[PET-OMAD-S (machine-learned potential)] tetragonal HfN₂STi (I4mm): average volume per atom = 18 Å3/atom
[LDA] L12 Ir₃Nb, [110] axis strained uniaxially by +2%: average volume per atom = 15 Å3/atom; vs measured: unstrained Ir3Nb (Pm-3m): volume = 14.72 Å³/atom (diffraction)
[MS1] tetragonal Hg₂Mg₂Se₃Te (P4̄m2): average volume per atom = 29 Å3/atom
[LDA] cubic GeSr₂ (Fm3̄m), [111] axis strained uniaxially by -1%: average volume per atom = 35 Å3/atom; vs measured: unstrained GeSr2 (Pnma): volume = 33.67 Å³/atom (diffraction)